* orthorhombic Y3As2Se (Immm): r2SCAN theoretical band gap 0.00 eV
* CsNa2P (Pmmn), (001) surface: r2SCAN surface energy 0.31 J/m2
* NiRu3Al4 (Pmmm): r2SCAN volume 12.9 Å³/atom
* LaZnSbO (P4/nmm), gap: G0W0, wavelength: 248, period: 100, width: 30, height: 150: r2SCAN with the gap of G0W0@r2SCAN, with independent particles film's refractive index n at 248 nm 1.85, film's extinction coefficient k at 248 nm 2.70
* orthorhombic Pb8Ti8O23 (Pmm2): HSE06 theoretical band gap 1.39 eV
* tetragonal ordered ZnSe0.8S0.2 (I-4), temperature: 300, grain: 20, mass of: S, mass: 79.0: Boltzmann equation in r2SCAN, with S's mass set to 79 mean lattice thermal conductivity at 300 K by the Boltzmann equation in r2SCAN, with one element's mass changed 18.71 W/(m K), lattice thermal conductivity in its best direction at 300 K by the Boltzmann equation in r2SCAN, with one element's mass changed 19.15 W/(m K), lattice thermal conductivity in its worst direction at 300 K by the Boltzmann equation in r2SCAN, with one element's mass changed 17.81 W/(m K), ratio of the best direction's lattice thermal conductivity to the worst's at 300 K by the Boltzmann equation in r2SCAN, with one element's mass changed 1.08, mean lattice thermal conductivity with one isotope of each element at 300 K by the Boltzmann equation in r2SCAN, with one element's mass changed 19.57 W/(m K), mean width of the phonons, as a share of their frequency, at 300 K by the Boltzmann equation in r2SCAN, with one element's mass changed 0.88 %
* orthorhombic Ca2MoO4 (Pbam): HSE06 electronic permittivity 4.17, lowest optical vibration at Γ 112 cm⁻¹, highest vibration at Γ, with the longitudinal shift 691 cm⁻¹
* MnCo5Al4 (R-3m), (10-17) surface: r2SCAN surface energy 2.48 J/m2
* orthorhombic Gd2WO6 (P2_12_12_1): r2SCAN+U density 8.14 g/cm³, energy above competing phases 9 meV/atom
* orthorhombic GdSbTe3 (Pnma): HSE06 theoretical band gap 1.02 eV
* monoclinic AlCl3 (C2/m): HSE06, without spin-orbit coupling theoretical band gap in the photodiode 6.58 eV
* tetragonal FePd7 (114) surface (I4/mmm): r2SCAN work function 5.03 eV
* Sc2In3 (P4/m): G0W0@r2SCAN lifetime of electrons at 2 eV by G0W0 4.4 fs, inelastic mean free path of electrons at 2 eV by G0W0 0.9 nm, inelastic mean free path of electrons at 5 eV by G0W0 0.5 nm, lifetime of holes at 2 eV by G0W0 4.3 fs, inelastic mean free path of holes at 2 eV by G0W0 2.5 nm
* LaIr2Ge2 (P4/nmm): r2SCAN, harmonic root-mean-square displacement of Ge along one axis at 298 K by r2SCAN 0.0763 Å
* orthorhombic RhCuB (101) surface (Fdd2): r2SCAN surface energy 1.85 J/m2
* monoclinic Pb2MgUO6 (P2_1/c): a photodiode's simulation (drift-diffusion, with HSE06's gap and AMSET on r2SCAN's bands) photodiode bandwidth 0.79 GHz, bandwidth-efficiency product 0.79 GHz, saturation current density 330.4 A/cm², quantum efficiency at 193 nm 100 %
* orthorhombic Cs2P2S6 (Immm): r2SCAN shear modulus 5 GPa, Young's modulus 13 GPa
* ZnTe: AFQMC on the volume (with the RPA's size correction) volume by AFQMC 28.49 Å³ per atom, correction by AFQMC to the volume -0.3 %, bulk modulus by AFQMC 50 GPa [experiment: volume 28.22 Å³/atom (diffraction), bulk modulus 51 GPa (cubic ZnS type, mean cation polyhedral modulus, equals crystal's by symmetry)]
* tetragonal FeNi8 (211) surface (I4/mmm): r2SCAN surface energy 2.52 J/m2
* VMo4Si3 (I4/mcm), (301) surface: r2SCAN surface energy 2.76 J/m2
* monoclinic Mo3N2 (C2/m), temperature: 300: Boltzmann equation in r2SCAN mean width of the phonons, as a share of their frequency, at 300 K by the Boltzmann equation in r2SCAN 0.81 %, share of the lattice thermal conductivity that is tunnelling between modes at 300 K by the Boltzmann equation in r2SCAN 1.53 %
* monoclinic Ti2Si2O7 (C2/m): r2SCAN+rVV10 magnetic moment 0.00 μB/atom
* rhombohedral Cu3Mg2AsO6 (R-3c): r2SCAN volume 11.0 Å³/atom
* Ca10As4O3 (I4/mmm): r2SCAN+rVV10 density 3.47 g/cm³, energy above competing phases 130 meV/atom, cohesive energy 4.41 eV/atom, states at Fermi level 0.37 per eV per atom